DFT (PBE) run on Pt2GeSi [Pmc21] finished: average volume per atom = 16 Å³/atom
DFT (LDA) run on In5P2As3 [Imm2] (remark: doubtful: it includes the strain energy of another functional's geometry) finished: formation energy per atom = -0.2 eV per atom
DFT (PBE) run on sodium niobium sulfide NaNbS2 [P63/mmc], -3% equibiaxial strain in (10-10) finished: calculated direct band gap = 1.394 eV
DFT (PBE) run on Ni-Cu compound NiCu3 [R-3m], -0.5% equibiaxial strain in (0001) finished: calculated band-gap energy = 0.0 eV [measured: unstrained Cu0.75Ni0.25 (alloy, Fm-3m): band gap 0 eV (metallic, no gap)]
vdW-DF run on CoNi3Si8 [Cmmm] finished: density of electronic states g(E) within roughly 0.4 eV on either side of the Fermi level = 0.214 states/eV per atom
DFT (PBEsol) run on indium gallium nitride InGaN2 [P-6m2] finished: average volume per atom = 13 Å³/atom
SCAN run on Ge6SeTe5 [Cm] finished: calculated band-gap energy = 0.5 eV
HSE06@PBE run on barium strontium zirconium oxide BaSrZr2O6 [Fm-3m], -0.8% equibiaxial strain in (111) finished: calculated band-gap energy = 5.1 eV
DFT (PBE) run on Al4PAs3 [Amm2], -1.6% equibiaxial strain in (001) finished: calculated band-gap energy = 1.2 eV
DFT (LDA) run on Ga4P3N [P-43m] finished: compression modulus = 105 GPa
DFT (r2SCAN) run on GeBi2Se2Te2 [I-4m2] finished: average volume per atom = 30 Å³/atom
DFT (PBE) run on Cs6OCl4 [R-3c], -2% equibiaxial strain in (0001) finished: strain along the (0001) plane normal = 1.139 %
DFT (r2SCAN) run on HgAgPS3 [Cc] finished: average volume per atom = 22 Å³/atom
DFT (PBE) run on Al3N2Sb [P3m1] finished: density of electronic states g(E) within roughly 0.2 eV on either side of the Fermi level = 0.200 states/eV per atom
MACE-MPA-0 (machine-learned potential) run on cobalt molybdenum vanadium phosphide Co2MoVP4 [P-6m2] (remark: without LO-TO splitting) finished: highest Γ-point phonon frequency = 354 1/cm
DFT (PBEsol) run on AuCuPd [P2/m] finished: unit-cell parameter a = 4.561 angstrom, unit cell dimension b = 2.899 angstrom, c lattice constant = 6.613 angstrom, density = 14.04 g/cm³, mean nearest-neighbor separation = 2.593 angstrom, conventional unit cell angle β = 97.11 deg
vdW-DF-cx run on Sb2AlGaN4 [Pm] finished: directional harmonic mean hole mass ⟨1/mh*⟩⁻¹ = 1.167 m_e
GFN1-xTB (tight binding) run on gallium aluminum phosphide GaAl2P3 [I-4m2], (100) biaxial strain, ε∥ = +2%, ε⊥ = 0 finished: ΔE vs. the undeformed cell = 8.676 meV/atom, average in-plane stress (tensile positive) = 3.056 GPa
DFT (LDA) run on tantalum niobium carbide Ta5NbC6 [Pmmm] (remark: doubtful: it includes the strain energy of another functional's geometry) finished: formation energy per atom = -0.7 eV per atom
revTPSS run on γ-ZrH [P42/mmc] (remark: doubtful: it includes the strain energy of another functional's geometry) finished: formation energy per atom = -0.5 eV per atom
DFT (PBEsol) run on NaNCO [R3m] finished: static εr = 4
DFT (PBEsol) run on scandium indium oxide ScIn3O6 [R3], -3% strain along [0001], no Poisson relaxation finished: uniaxial stress σ (positive in tension) = -6.724 GPa
DFT (PBEsol) run on In4AuAg3N4I4 [C2], under uniaxial strain of +2.4% in the [010] direction finished: average volume per atom = 24 Å³/atom
DFT (PBEsol) run on 4H-SiC, +0.5% equibiaxial strain in (10-10) (remark: without LO-TO splitting) finished: highest Γ-point phonon frequency = 896 1/cm [measured: unstrained SiC (3-layer polytype, F-43m): highest zone-centre phonon 795 cm⁻¹ (Raman)]